Simulation summary

Formula & Space group & Case & Theory & Remark & Result & measured \\
\hline
Rb2KAs & P63/mmc & - & LDA & - & density of states within about 0.2 eV of the Fermi level 0.742 states/eV per atom & - \\
lutetium pyrosilicate (Lu2Si2O7) & Fd-3m & on the lattice of Sc2Si2O7 & HSE06 & - & theoretical band gap 7.13 eV & unstrained Lu2Si2O7 (C2/m): optical gap = 7.15 eV (10 K, exciton peak in synchrotron VUV luminescence excitation) \\
Sr2In6Ge & P-3m1 & - & r2SCAN & - & theoretical band gap 0.00 eV & - \\
Mn2IrCo2PdGa2 & Fmm2 & - & BEEF-vdW & - & net magnetic moment 1.17 μB per atom & - \\
NbOBr2I & C2 & - & mBEEF & - & theoretical smallest direct gap 1.492 eV & - \\
manganese selenide (MnSe) & P6_3/mmc & spins up-down-up-down & HISS & - & largest spin moment on one atom 4.345 μB & - \\
Cd2Zn3Ga3 & R32 & - & HSE06 & - & density of states within about 0.2 eV of the Fermi level 0.259 states/eV per atom & - \\
CdSnCu2O4 & Pmm2 & - & MACE-MPA-0 (machine-learned potential) & - & formation energy -0.83 eV per atom & - \\
hexagonal zinc selenide & - & - & GW (G0W0@HSE06) & - & theoretical band gap 2.88 eV & band gap = 2.8 eV (wurtzite) \\
tetragonal Mo5Si3 & I4/mcm & -0.75% uniaxial strain along [110] & PBEsol & - & theoretical band gap 0.00 eV & unstrained Mo5Si3 (I4/mcm): band gap = 0 eV (metallic, no gap) \\
Zn2CuGaSe4 & Fmm2 & - & MACE-MPA-0 (machine-learned potential) & - & volume 23.2 Å³ per atom & - \\
TiAg2Al5 & I4/mmm & - & r²SCAN+rVV10 & - & formation energy -0.21 eV per atom & - \\
CrTiSiC3 & P3m1 & - & HSE06 & - & largest spin moment on one atom 2.112 μB & - \\
Y2CoPt3Si4 & P-4m2 & - & r²SCAN+rVV10 & - & volume 16.5 Å³ per atom & - \\
Mg3La3NiPd2 & P-62m & - & PET-OMat-S (machine-learned potential) & without LO-TO splitting & highest zone-center phonon frequency 247 cm⁻¹ & - \\
K2SrCd2Te4 & C2/m & -1.6% biaxial strain in the (010) plane & HSE06 & - & theoretical band gap 2.00 eV & - \\